DFT results

## BaCu₂Te₂ [Pnma]
DFT (r2SCAN) results
net moment: 0.00 μB/atom

## LiIrF₆ [R3̄]
DFT (r2SCAN) results
volume: 12.3 Å³/atom
experimental value: volume = 12.60 Å³/atom (diffraction)

## LiY6Ni2 [Immm], (110) surface
DFT (r2SCAN) results
work function: 3.05 eV

## Mg₂ZrO₄ [P4₁22]
DFT (r2SCAN) results
energy of formation: -3.24 eV/atom

## Y₃AlO₆ [Cmc2₁]
r2SCAN0 results
theoretical band gap: 7.25 eV

## TaNiP₂ [Pnma]
Meep, on r2SCAN results
wire-grid extinction ratio at 248 nm: 39.5 dB
wire-grid transmittance at 248 nm: 41 %

## Ta₂O₅ [Pmmn]
DFT (r2SCAN) results
energy of formation: -3.08 eV/atom
experimental value: Ta2O5 (phase not stated): formation enthalpy = -489 kcal/mol (298 K)

## TlTiSbO₆ [P312]
DFT (r2SCAN) results
density: 7.07 g/cm³
energy above competing phases: 31 meV/atom
cohesive energy: 4.84 eV/atom

## trigonal SrGe₂
vdW-DF-cx results
net moment: 0.00 μB/atom

## wurtzite-stannite Cu₂ZnGeS₄ [Pmn2₁]
DFT (r2SCAN) results
lattice thermal conductivity along a at 300 K by the Boltzmann equation in r2SCAN: 9.01 W/(m K)
lattice thermal conductivity along b at 300 K by the Boltzmann equation in r2SCAN: 7.67 W/(m K)
lattice thermal conductivity along c at 300 K by the Boltzmann equation in r2SCAN: 9.27 W/(m K)
free path beyond which half of the heat is carried at 300 K by the Boltzmann equation in r2SCAN: 177.3 nm
mean lattice thermal conductivity with one isotope of each element at 300 K by the Boltzmann equation in r2SCAN: 8.74 W/(m K)
share of the heat-carrying phonons' scattering that is by four-phonon collisions at 300 K by the Boltzmann equation in r2SCAN: 13.0 %

## Y₄Al₂O [I4/mmm]
DFT (r2SCAN) results
mass that the first step takes up from ice: 1.5 %

## Y6TeO12 [R-3], (21-31) surface
DFT (r2SCAN) results
surface energy: 1.18 J/m2